Calculated properties

Q: What does r2SCAN give for a two-dimensional structure of HfTaSe4 (under an in-plane biaxial strain of +3%)?
A: The lowest optical phonon at the zone centre (negative if imaginary) is 58.85 cm⁻¹.

Task: estimate the PBE result for cubic GeTe (Fm-3m).
Answer: energy of formation -0.1 eV/atom
In the lab, GeTe (R3m) shows a formation enthalpy of -7.8 kcal/mol (298 K).

Q: What does PBEsol give for LaSn2Ge2 (P-3m1)?
A: The resistivity times mean free path, ρλ (along c) is 17.50 10⁻¹⁶ Ω m².

Task: estimate the PET-MAD-S 1.6 (machine-learned potential) result for LiInTe2 (I4/mcm).
Answer: energy of formation -0.6 eV/atom

Task: estimate the r2SCAN result for TaNb5N6 (Imm2) (-2% strain applied along the [001] axis).
Answer: lattice constant a 2.971 Å, lattice constant b 17.31 Å, lattice constant c 5.009 Å, density 9.406 g/cm³, mean distance to the nearest neighbour 2.208 Å and shortest distance from Ta to its first shell of neighbours 2.198 Å

Q: What does PBE give for WO3 (P1)?
A: The volume is 16 Å³/atom.
In experiments on WO3 (P21/c), the volume is 13.22 Å³/atom (diffraction).

Q: What does PET-OMat-S (machine-learned potential) give for AgInAsCl (I212121) ((001) biaxial strain, ε∥ = +2%, ε⊥ = 0)?
A: The energy relative to the unstrained cell is 3.788 meV/atom and the mean in-plane stress, positive in tension is 1.031 GPa.

Task: estimate the PBEsol result for Rb4HCl3 (I4/mmm).
Answer: energy of formation -1.5 eV/atom

Task: estimate the r2SCAN+D4 result for wurtzite AlN ((0001) biaxial strain, ε∥ = +3%, ε⊥ = 0).
Answer: energy relative to the unstrained cell 30.05 meV/atom and mean in-plane stress, positive in tension 14.59 GPa

Q: What does PBE+U give for BaLu2Co2O7 (C2/m)?
A: The largest spin moment on one atom is 2.120 μB.

Q: What does WC give for Ba2ZrTe4 (I4/mmm)?
A: The volume is 38 Å³/atom.

Q: What does LDA give for MgCd3O4 (P3m1) (remark: doubtful: the gap is so narrow that the bands may be crossed or inverted)?
A: The calculated smallest direct gap is 0.069 eV.

Task: estimate the revPBE+D3(BJ) result for ordered AlAs0.5Sb0.5 (R3m) ((10-10) biaxial strain, ε∥ = +2.4%, ε⊥ = 0) (remark: without LO-TO splitting).
Answer: top optical phonon 353 cm-1

Q: What does MACE-MPA-0 (machine-learned potential) give for Sr2TiNbO6 (I4/m) (-1% uniaxial strain along [100])?
A: The volume is 13 Å³/atom.

Task: estimate the HSEsol result for wurtzite AlP (P63mc).
Answer: calculated smallest direct gap 3.179 eV
In experiments on AlP (zincblende, F-43m), the smallest direct gap is 3.62 eV (300 K, excitonic gap, photoluminescence).

Q: What does PBE give for KLiMoO4 (Cm)?
A: The mean electron mass is 2.92 m_e.

Task: estimate the PBE result for Ta2Nb2VC5 (Imm2).
Answer: density 10.07 g/cm³, mean distance to the nearest neighbour 2.190 Å, lattice constant a 3.132 Å, lattice constant b 4.439 Å, lattice constant c 15.63 Å and mean distance from the V site to its 6 nearest neighbours 2.183 Å

Task: estimate the PBEsol result for CrCo2Al (Fm-3m) (+1.6% equibiaxial strain in (001)).
Answer: density 7.219 g/cm³, mean distance to the nearest neighbour 2.451 Å, shortest distance from Co to its first shell of neighbours 2.451 Å, longest distance from Co to its first shell of neighbours 2.451 Å and strain normal to the (001) plane -2.009 %

Q: What does r2SCAN give for a sheet of TiSnTaS6 (+1.2% biaxial strain in its plane)?
A: The mean distance to the nearest neighbour is 2.426 Å, the height between the outermost atoms is 2.779 Å, the shortest distance from Ti to its first shell of neighbours is 2.410 Å and the longest distance from Ti to its first shell of neighbours is 2.538 Å.

Task: estimate the r2SCAN result for AlB2-type YB2 (-3% strain applied along the [11-20] axis).
Answer: lowest optical phonon at the zone centre (negative if imaginary) 350.0 cm⁻¹

Q: What does PBEsol give for cubic CsPbBr3 (Pm-3m) (+0.8% strain applied along the [111] axis)?
A: The calculated smallest direct gap is 1.418 eV.

Task: estimate the PBE result for Mg3N2O8 (P21/c) (+1% strain applied along the [001] axis).
Answer: volume 11 Å³/atom

Q: What does PBE give for ScPb2TaO6 (Amm2)?
A: The density is 8.601 g/cm³, the mean distance to the nearest neighbour is 2.053 Å, the lattice constant a is 8.170 Å, the lattice constant b is 5.847 Å, the lattice constant c is 5.951 Å and the mean distance from the Ta site to its 4 nearest neighbours is 1.932 Å.

Task: estimate the PBEsol result for HfZrN2F2 (P-4m2) (+3% uniaxial strain along [110]).
Answer: static permittivity 35

Task: estimate the rev-vdW-DF2 result for BN (P-6m2).
Answer: calculated smallest direct gap 4.408 eV
Measurements on BN (hexagonal (layered), P63/mmc) find a smallest direct gap of 6.42 eV (film, 300 K, photocurrent excitation spectroscopy).

Q: What does PBE give for wurtzite GaN (P63mc) (at 3 GPa)?
A: The lowest optical phonon at the zone centre (negative if imaginary) is 136.9 cm⁻¹, the mean electronic relative permittivity is 5.873 and the long-wavelength refractive index (mean over directions) is 2.423.
Experimentally, GaN (P63mc) at ambient pressure has an electronic permittivity of 5.5. Experimentally, GaN (wurtzite, P63mc) at ambient pressure has a refractive index of 2.4 (at 555 nm, 300 K).

Q: What does PBEsol give for In4GaAl2P7 (R3m) (1 GPa)?
A: The change in volume is -1.308 %.

Task: estimate the PBE+D3(BJ) result for CuBi2AlSe5 (P3m1).
Answer: energy of formation -0.4 eV/atom

Task: estimate the LDA result for LiPtInGa (F-43m).
Answer: volume 15 Å³/atom

Task: estimate the MACE-MPA-0 (machine-learned potential) result for MnPd2 (Pnma) (-1% equibiaxial strain in (001)).
Answer: energy relative to the unstrained cell 2.284 meV/atom and mean in-plane stress, positive in tension -2.418 GPa

Task: estimate the PBE result for PtSi (P213).
Answer: volume 15 Å³/atom
Experimentally, PtSi (Pnma) has a volume of 14.95 Å³/atom (diffraction).

Task: estimate the PBEsol+D3 result for CaCdI4 (C2/m).
Answer: volume 35 Å³/atom